DFT results

Calculations on 1T-titanium diselenide with rVV10 yield a volume of 22.4 Å³ per atom. In experiments on it, the volume is 21.60 Å³/atom (diffraction).
Calculations on orthorhombic dicalcium stannide with r2SCAN yield a volume of 32.1 Å³ per atom.
With GLLB-SC, we obtain for alumina in R3m (+2.4% strain along [0001], no Poisson relaxation) a calculated band gap of 7.17 eV. Experiment gives unstrained Al2O3 (phase not stated) a band gap of 8.8 eV.
With PBE, we obtain for Pb2HfGeN4 in Cm (+3% strain along [100], no Poisson relaxation) a calculated smallest direct gap of 2.245 eV.
With PBEsol, we obtain for phosphorus pentaselenide in Fdd2 (biaxial ε_∥ = -2.4%, (100) plane) a longest distance from Se to its first shell of neighbours of 2.359 Å and a strain normal to the (100) plane of 1.104 %.
With LDA, we obtain for wurtzite zinc oxide an elastic constant C13 of 121.8 GPa, an elastic constant C33 of 233.7 GPa, an elastic constant C44 of 35.52 GPa, a Poisson's ratio (Hill average) of 0.383, a longitudinal speed of sound in a polycrystal of 6.007 km/s and a transverse speed of sound in a polycrystal of 2.621 km/s. In the lab, it shows a C13 of 105.1 GPa (single crystal), a C33 of 211 GPa, a C44 of 42.5 GPa (hexagonal (6mm), single crystal), a Poisson's ratio of 0.358 (hexagonal, polycrystal, 293 K), a longitudinal speed of sound of 6350 m/s and a transverse speed of sound of 2.84 km/s (Voigt-Reuss-Hill average of measured elastic constants).
Calculations on ordered Hf1.5Ti1.5N2O3 in Cm (biaxial ε_∥ = -1.2%, (001) plane) with r2SCAN yield a hole mass (harmonic mean over directions) of 1.483 m_e and a mean in-plane stress, positive in tension of -5.247 GPa.
With HSE03, we obtain for Sc2InN3 in P-3m1 a calculated band gap of 1.94 eV.
With PBE0@PBE, we obtain for Tl2TeCl6 in Fm-3m (-1% uniaxial strain along [001]) a calculated band gap of 3.65 eV.
With PBE+D3(BJ)+SOC, we obtain for Janus SnSSe (under biaxial strain of +1% in the (0001) plane, other dimensions fixed) a calculated smallest direct gap of 1.008 eV.
With PBEsol, we obtain for an atomically thin sheet of chromium ditelluride (in-plane uniaxial ε = +1%, ⊥ shortest lattice translation) a density of states within about 0.2 eV of the Fermi level of 0.633 states/eV per atom, a spin polarisation near the Fermi level of 70.95 %, a largest spin moment on one atom of 2.606 μB and a uniaxial stress, positive in tension of 0.325 N/m.
With PBE, we obtain for WMoN2 in Imm2 (+2.4% uniaxial strain along [010]) a calculated band gap of 0.00 eV.
Calculations on BaH2GeO4 in I-42d (with the lattice vectors of SrH2GeO4) with r2SCAN yield a calculated band gap of 5.40 eV.
Calculations on ordered In0.75Ga0.25Se in I-42m with TPSS yield a volume of 26.6 Å³ per atom.
Calculations on layered lithium cobalt oxide with PBEsol yield a volume of 7.9 Å³ per atom. In the lab, it shows a volume of 8.06 Å³/atom (diffraction).
Calculations on GaAl3N4 in P-4m2 with GW (G0W0 from PBE) yield a calculated smallest direct gap of 4.673 eV. In the lab, Al0.75Ga0.25N (alloy, wurtzite, P63mc) shows a band gap of 5.25 eV (film, 300 K, deep-UV photoluminescence).
With PBE+D3(BJ), we obtain for Bi2OS2 in P4/nmm a calculated smallest direct gap of 0.891 eV. In experiments on Bi2OS2 (P4/nmm), the optical gap is 0.99 eV (from a Tauc plot that assumes a direct transition, at an unstated temperature, by diffuse reflectance, on a powder).
With PBE+D3(BJ), we obtain for ordered MoS1.5Se0.5 in P3m1 a lowest optical phonon at the zone centre (negative if imaginary) of 34.78 cm⁻¹.
With revPBE, we obtain for ordered Sn0.25Si0.75 in P-4m2 (under uniaxial strain of +2.25% in the [110] direction) a lowest optical phonon at the zone centre (negative if imaginary) of 102.1 cm⁻¹.
Calculations on CoPd in Pm-3m with revPBE yield a net moment of 1.12 μB per atom. Measurements on CoPd (Fm-3m) find a saturation moment per atom of 1.16 μB (extrapolated to 0 K and infinite field, magnetic induction).
With EAM (force field), we obtain for FePd2PtNi4 in P4mm (+1.5% uniaxial strain along [001]) a volume of 12.4 Å³ per atom.
With r2SCAN, we obtain for CsCl-type AgCd a density of states within about 0.2 eV of the Fermi level of 0.241 states/eV per atom, a mean Fermi velocity of 16.12 10⁵ m/s, a shear modulus (Hill average) of 18.65 GPa, a Young's modulus (Hill average) of 52.28 GPa, an elastic constant C11 of 91.46 GPa and an elastic constant C12 of 87.44 GPa.
Calculations on 2H-Si0.5Ge0.5 (at 2 gigapascals) with PBEsol yield a volume of 20.7 Å³ per atom.
Calculations on ordered Hf0.75Zr0.25O2 in Pmm2 (at 4 gigapascals) with MACE-MPA-0+D3(BJ) (machine-learned potential) yield a volume of 10.9 Å³ per atom.